formula	symmetry	case	expt.	functional	remark	result
C1 Ge1 Pb1 Sn1	Pmm2, No. 25	-	-	optB88-vdW	-	V/N 24.8 Å³ per atom
Cu1 Fe1 Ni4 S8	F-43m, No. 216	+2% [111] uniaxial strain	-	LAK	-	N(E) within ~0.4 eV of EF 0.528 states/eV per atom
C1 O8 Si3	C2/m, No. 12	-	-	vdW-DF-C09	-	CBM effective mass 0.64 m_e
S1 Se1 Sn2	R-3m, No. 166	-	-	PBEsol	-	heat of formation -0.45 eV/atom
Fe2 La1	Fd-3m, No. 227	FM ordering	-	LDA	doubtful: it includes the strain energy of another functional's geometry	heat of formation 0.07 eV/atom
Ga1 In3 P4	R3m, No. 160	-	-	r²SCAN	-	hole conductivity effective mass (directional harmonic mean) 0.191 m_e
Ba1 O3 Zr1	I4/mcm, No. 140	-1.5% [001] uniaxial strain	unstrained Ba1 O3 Zr1 (Pm-3m): band gap 5.1 eV (powder, UV-vis diffuse reflectance)	vdW-DF-cx	-	calculated E_gap 3.21 eV
rutile NiF2	-	+1.6% biaxial strain parallel to (001), zero out-of-plane strain	-	PBE	-	magnetic moment 0.00 μ_B/atom
wurtzite BeTe	P63mc	-	BeTe (zincblende, F-43m): band gap 2.7 eV	HSE06+D3(BJ)	-	calculated E_gap 2.87 eV
Ru4GeSi3	P21	-	-	r²SCAN	-	calculated direct band gap 0.321 eV
In2AlP2As	Imm2	-2% uniaxial strain along [010]	-	PBEsol	-	unit cell dimension a 4.117 Å; length of lattice vector b 12.03 Å; cell length c 5.868 Å; D_calc 4.495 g/cc; average nearest-neighbor distance 2.431 Å; d_min(As–first shell) 2.470 Å
Cd3 S1 Se2	P-3m1, No. 164	-	-	MACE-MPA-0 (machine-learned potential)	-	V/N 22.7 Å³ per atom
Ge1 O4 Th1	I4_1/amd, No. 141	-1% [100] uniaxial strain	-	r2SCAN+rVV10	-	calculated direct band gap 4.806 eV
PbTiO3	P4mm	-	-	MS2	-	calculated E_gap 1.96 eV
Fe2 In1 O6 Y1	R32, No. 155	-	-	SevenNet-0 (machine-learned potential)	-	softest optical mode frequency at q = 0 (negative if unstable) -146.7 cm⁻¹
Ge1 O6 Sn1 Zn2	R3, No. 146	-	-	rigid-ion Morse (force field)	-	V/N 10.2 Å³ per atom
Hf1 S2 Se1 Te1 Zr1	Pm, No. 6	biaxial ε∥ = -3.6%, (001) plane	-	PBE+D3(BJ)	-	d_max from S to its first coordination shell 2.549 Å; lattice strain Δd/d0 of the (001) planes 1.638 %
Al3PAs2	I-4m2	+1.2% uniaxial strain along [001]	-	PBE	-	softest optical mode frequency at q = 0 (negative if unstable) 92.38 cm⁻¹; average ε∞ 9.096
Cs2NaInCl6	Fm-3m	-	-	PBEsol	-	ε(0) 8.6
rock salt PbSe	-	-	band gap 0.26 eV (rocksalt, direct)	r²SCAN	-	calculated E_gap 0.66 eV
Ru1 S2	Pnnm, No. 58	-	Ru1 S2 (pyrite, Pa-3): band gap 1.25 eV (n-type)	B3LYP	-	calculated E_gap 2.18 eV
Bi1 Hg1 P1 Zn2	P4mm, No. 99	-	-	PBE+D3(BJ)	-	heat of formation 0.13 eV/atom
Al2PAs	Pmn21	-	-	PBEsol	-	V/N 21.6 Å³ per atom
NbWO4	Cmmm	-0.8% uniaxial strain along [010]	-	PET-OMAD-S (machine-learned potential)	-	V/N 11.3 Å³ per atom